Compound & Symmetry & System & experimental value & Theory & Remark & Result \\
\hline
Co$_{3}$Ni$_{2}$Ag(11$\bar{2}$0) slab & P$\bar{6}$m2 & film 7.6 angstroms in thickness & - & HSE06 & doubtful: the cells may be in different spin or electronic states, so their differences needn't come from the stated change & E$_{vac}$ − E$_{F}$ 4.11 eV \\
HfAuIn & I4/mmm & neutral In-on-Hf antisite, 30-atom cell, from the pure elements & - & PET-OMAD-S (machine-learned potential) & - & formation enthalpy 0.92 eV \\
Zn$_{8}$N$_{4}$H$_{3}$F & C222 & - & - & HSE06 & doubtful: the cell and its end members may not have kept one structure & formation energy referenced to the I41/amd phases of Zn$_{2}$NF and Zn$_{2}$NH -5.928 meV/atom \\
SrRhCoO$_{6}$ & P312 & neutral Co self-interstitial ($\mathrm{Co_{i}}$), supercell size: 27 atoms, reference: pure elements & - & PBEsol & - & formation enthalpy -3.49 eV \\
Mo$_{3}$Cr & P4/mmm & - & - & PBEsol+DMFT & - & maximum long-time d-shell magnetic moment in the paramagnetic phase 0.195 Bohr magnetons; instantaneous d-shell moment (maximum over sites) 1.943 Bohr magnetons; mass enhancement factor 1.183 \\
CoAl$_{6}$Ge$_{2}$ & P31m & neutral Ge vacancy (VGe), 27 atoms/cell & - & vdW-DF2 & - & DOS near E$_{F}$ (about ±0.4 eV) 0.330 states/eV per atom \\
Zr$_{5}$Fe$_{4}$Co(110) slab & P4/mmm & film 8.8 angstroms in thickness & - & r²SCAN+rVV10 & doubtful: it includes the strain energy of another functional's geometry & surface energy γ 2.13 J m⁻² \\
zincblende AlP & F$\bar{4}$3m & - & band gap 2.5 eV (0 K) & PBEsol & - & computed largest E$_{g}$ near the Fermi energy 1.451 eV; computed energy separation between the highest filled and lowest empty states 1.451 eV \\
Sr2ZnAl3 & Cm & (010) surface, 11.7 Å film & - & r2SCAN & - & E$_{vac}$ − E$_{F}$ 3.30 eV \\
CsPbBr3 & Cmcm & (100) surface, 4.5 Å film & CsPbBr3 (orthorhombic perovskite, Pnma): ionisation energy 6.53 eV (film, UPS with fitted band onset) & HISS+SOC & - & ionization potential (IP) 6.59 eV \\
RhGaSe3 & - & neutral Rh vacancy in a sheet, 20-atom cell & - & TASK & doubtful & CBM depth below vacuum 5.52 eV \\
TiCoSi$_{4}$ & R$\bar{3}$m & Ni substituting for Si (NiSi) (6-fold site), substitution level 1/16 & - & LDA & - & DOS near E$_{F}$ (about ±0.4 eV) 0.457 states/eV per atom \\